Crystal; Space group; Case; Method; Remark; Result; experiment
ScInAl2O6; R3; -; MACE-MPA-0 (machine-learned potential); -; "G_VRH 96.72 GPa; aggregate Young's modulus Y (VRH) 243.8 GPa; elastic constant C11 356.2 GPa; elastic constant C12 151.8 GPa; elastic constant C13 85.99 GPa; elastic constant C33 228.1 GPa"; -
In2AlN3; I-4m2; -; PBE; -; "G_VRH 67.79 GPa; aggregate Young's modulus Y (VRH) 175.6 GPa; elastic constant C11 257.4 GPa; elastic constant C12 54.27 GPa; elastic constant C13 117.5 GPa"; -
wurtzite SiGe; P63mc; -; Tersoff (force field); -; "G_VRH 56.95 GPa; aggregate Young's modulus Y (VRH) 140.0 GPa; total-energy difference E − E_Pm 0.94 meV atom⁻¹; Voigt-Reuss-Hill Poisson ratio ν_VRH 0.230; Vickers hardness (empirical model) 8.599 GPa; isotropic aggregate VP 6.424 km/s"; -
Tl2Li2SnS4; Ibam; -; MACE-MPA-0 (machine-learned potential); -; "G_VRH 10.28 GPa; aggregate Young's modulus Y (VRH) 26.68 GPa; Voigt-Reuss-Hill Poisson ratio ν_VRH 0.297; isotropic aggregate VP 2.699 km/s; polycrystalline transverse sound velocity 1.450 km/s; θD from elastic constants 164.3 K"; -
rock-salt indium nitride; Fm-3m; in the ZrN lattice; CHGNet 0.3.0 (machine-learned potential); -; "G_VRH 41.44 GPa; aggregate Young's modulus Y (VRH) 117.0 GPa; elastic constant C11 281.9 GPa; elastic constant C12 188.8 GPa; elastic constant C44 38.36 GPa; Voigt-Reuss-Hill Poisson ratio ν_VRH 0.411"; -
Al4PN3; P-43m; -; PBE; -; "G_VRH 84.07 GPa; aggregate Young's modulus Y (VRH) 212.3 GPa; elastic constant C11 220.0 GPa; elastic constant C12 113.5 GPa; elastic constant C44 114.2 GPa; Voigt-Reuss-Hill Poisson ratio ν_VRH 0.263"; -
Li4ClI3; P3m1; -; MACE-MPA-0+D3(BJ) (machine-learned potential); -; "G_VRH 6.10 GPa; aggregate Young's modulus Y (VRH) 16.18 GPa; elastic constant C11 30.22 GPa; elastic constant C12 18.55 GPa; elastic constant C13 8.11 GPa; elastic constant C33 18.79 GPa"; -
InGaAlAs3; Cm; -; PET-OMat-S+D3(BJ) (machine-learned potential); -; "G_VRH 32.32 GPa; aggregate Young's modulus Y (VRH) 82.85 GPa"; -
Al4P3N; Amm2; -; GFN1-xTB (tight binding); -; "G_VRH 33.80 GPa; aggregate Young's modulus Y (VRH) 87.68 GPa; Voigt-Reuss-Hill Poisson ratio ν_VRH 0.297; Vickers hardness (empirical model) 5.104 GPa; isotropic aggregate VP 7.127 km/s; polycrystalline transverse sound velocity 3.830 km/s"; -
Sn3TiS2Se6; P-3m1; -; PET-OMAD-S+D3(BJ) (machine-learned potential); -; "G_VRH 26.83 GPa; aggregate Young's modulus Y (VRH) 67.97 GPa; elastic constant C11 117.7 GPa; elastic constant C12 33.36 GPa; elastic constant C13 26.99 GPa; elastic constant C33 56.48 GPa"; -
wurtzite indium arsenide; P63mc; -; GFN1-xTB (tight binding); -; "G_VRH 14.79 GPa; aggregate Young's modulus Y (VRH) 40.59 GPa; elastic constant C11 73.54 GPa; elastic constant C12 44.27 GPa; elastic constant C13 37.72 GPa; elastic constant C33 90.87 GPa"; InAs (F-43m): shear modulus = 30.5 GPa (isotropic average), Young's modulus = 76 GPa (polycrystal)
Pt3Zn3AlIn; Amm2; -; MACE-MPA-0 (machine-learned potential); -; "G_VRH 27.14 GPa; aggregate Young's modulus Y (VRH) 75.97 GPa"; -
TiSi3Ge4; P-43m; -; SevenNet-0 (machine-learned potential); -; "G_VRH 11.83 GPa; aggregate Young's modulus Y (VRH) 33.81 GPa; elastic constant C11 96.33 GPa; elastic constant C12 70.90 GPa; elastic constant C44 11.27 GPa"; -
Mn2Ni4HgSi; R-3m; -; SevenNet-l3i5 (machine-learned potential); -; "G_VRH 24.33 GPa; aggregate Young's modulus Y (VRH) 65.41 GPa; elastic constant C11 177.4 GPa; elastic constant C12 86.14 GPa; elastic constant C13 43.95 GPa; elastic constant C33 57.14 GPa"; -
Ta5NbN6; Imm2; -; PET-OMat-S (machine-learned potential); -; "G_VRH 176.1 GPa; aggregate Young's modulus Y (VRH) 444.3 GPa"; -
YScAlN3; P3m1; in the YScGaN3 lattice; PBEsol; -; "G_VRH 104.6 GPa; aggregate Young's modulus Y (VRH) 262.6 GPa; elastic constant C11 330.6 GPa; elastic constant C12 113.5 GPa; elastic constant C13 82.45 GPa"; -
Mg2Zn3O5; Cm; -; MACE-MPA-0 (machine-learned potential); -; "G_VRH 44.66 GPa; aggregate Young's modulus Y (VRH) 119.7 GPa"; -
MnCoSn2; P2/m; -; MACE-MPA-0 (machine-learned potential); -; "G_VRH 58.47 GPa; aggregate Young's modulus Y (VRH) 143.8 GPa; Voigt-Reuss-Hill Poisson ratio ν_VRH 0.230; isotropic aggregate VP 4.544 km/s; polycrystalline transverse sound velocity 2.692 km/s; θD from elastic constants 338.3 K"; -
trigonal tellurium; P3121; -; PBEsol; doubtful; "G_VRH 24.64 GPa; aggregate Young's modulus Y (VRH) 60.87 GPa; elastic constant C11 57.26 GPa; elastic constant C12 13.75 GPa; elastic constant C13 34.85 GPa; elastic constant C33 88.93 GPa"; shear modulus = 16 GPa (trigonal), Young's modulus = 41.4 GPa, C11 = 34.4 GPa (single crystal), C12 = 8.6 GPa (trigonal, adiabatic), C13 = 25 GPa (trigonal, single crystal), C33 = 70.8 GPa (single crystal)
InGaAlP3; Imm2; -; GFN1-xTB (tight binding); -; "G_VRH 33.39 GPa; aggregate Young's modulus Y (VRH) 86.73 GPa; Voigt-Reuss-Hill Poisson ratio ν_VRH 0.299; Vickers hardness (empirical model) 5.042 GPa; isotropic aggregate VP 5.654 km/s; polycrystalline transverse sound velocity 3.028 km/s"; -
SnZrSe3; R3m; -; SevenNet-l3i5 (machine-learned potential); -; "G_VRH 10.22 GPa; aggregate Young's modulus Y (VRH) 28.59 GPa; elastic constant C11 69.08 GPa; elastic constant C12 41.36 GPa; elastic constant C13 35.73 GPa; elastic constant C33 62.39 GPa"; -
PbMgSSe; P4/mmm; -; PBEsol; -; "G_VRH 34.73 GPa; aggregate Young's modulus Y (VRH) 87.48 GPa; elastic constant C11 110.0 GPa; elastic constant C12 57.53 GPa; elastic constant C13 18.71 GPa; elastic constant C33 136.0 GPa"; -
cubic lead titanate; -; optimization started from an orthorhombic Pmmm cell; PBE+U; -; "G_VRH 91.74 GPa; aggregate Young's modulus Y (VRH) 233.8 GPa; total-energy difference E − E_P4mm 30.86 meV atom⁻¹; Voigt-Reuss-Hill Poisson ratio ν_VRH 0.274; isotropic aggregate VP 6.063 km/s"; "PbTiO3 (P4mm): Young's modulus = 81 GPa (298 K); PbTiO3 (phase not stated): Poisson's ratio = 0.2 (approximate, ceramic with PbTiO3 main phase)"
CrSi2; I4/mmm; -; PBE; -; "G_VRH 171.1 GPa; aggregate Young's modulus Y (VRH) 397.3 GPa; total-energy difference E − E_P6422 -12.74 meV atom⁻¹; Voigt-Reuss-Hill Poisson ratio ν_VRH 0.161; isotropic aggregate VP 9.176 km/s; polycrystalline transverse sound velocity 5.833 km/s"; CrSi2 (P6222): shear modulus = 153.3 GPa (single crystal), Young's modulus = 354.6 GPa, Poisson's ratio = 0.18
Fe2PtPd5; P4/mmm; -; PET-OMat-S (machine-learned potential); -; "G_VRH 68.27 GPa; aggregate Young's modulus Y (VRH) 178.4 GPa; elastic constant C11 209.1 GPa; elastic constant C12 129.5 GPa; elastic constant C13 125.4 GPa; elastic constant C33 205.3 GPa"; -
In2GaBSb4; R3m; -; PET-OMat-S (machine-learned potential); -; "G_VRH 20.47 GPa; aggregate Young's modulus Y (VRH) 53.32 GPa; elastic constant C11 68.42 GPa; elastic constant C12 32.39 GPa; elastic constant C13 27.05 GPa; elastic constant C33 98.12 GPa"; -
Ge4SeS3; Pm-3m; -; PBEsol; -; "G_VRH 53.08 GPa; aggregate Young's modulus Y (VRH) 127.6 GPa; elastic constant C11 199.2 GPa; elastic constant C12 7.60 GPa; elastic constant C44 34.96 GPa; Voigt-Reuss-Hill Poisson ratio ν_VRH 0.202"; -
Ru7Co; Amm2; -; PET-OMat-S (machine-learned potential); -; "G_VRH 167.4 GPa; aggregate Young's modulus Y (VRH) 418.6 GPa"; -
GaAl2BAs4; Cm; -; SevenNet-l3i5 (machine-learned potential); -; "G_VRH 30.24 GPa; aggregate Young's modulus Y (VRH) 78.55 GPa; Voigt-Reuss-Hill Poisson ratio ν_VRH 0.299; Vickers hardness (empirical model) 4.566 GPa; isotropic aggregate VP 4.967 km/s; polycrystalline transverse sound velocity 2.660 km/s"; -
ZrSi5N8; I-4; -; GFN1-xTB (tight binding); -; "G_VRH 59.32 GPa; aggregate Young's modulus Y (VRH) 161.5 GPa; elastic constant C11 249.4 GPa; elastic constant C12 183.9 GPa; elastic constant C13 160.9 GPa"; -
Ba2CaMoO6; I4/m; -; vdW-DF-C09; -; "G_VRH 30.78 GPa; aggregate Young's modulus Y (VRH) 85.24 GPa; elastic constant C11 205.1 GPa; elastic constant C12 84.36 GPa; elastic constant C13 74.19 GPa"; -
CoPt7Ni6; C2/m; -; EAM (force field); -; "G_VRH 58.00 GPa; aggregate Young's modulus Y (VRH) 159.7 GPa"; -